With MACE-MPA-0 (machine-learned potential), we obtain for Pb2FeNbO6 (space group P4/mmm) a mean atomic volume of 13.4 Å^3/atom.

Calculations on L10 NiMn with PET-OMat-S (machine-learned potential) yield a mean atomic volume of 12.4 Å^3/atom. Measurements on it find a volume of 11.89 Å³/atom (diffraction).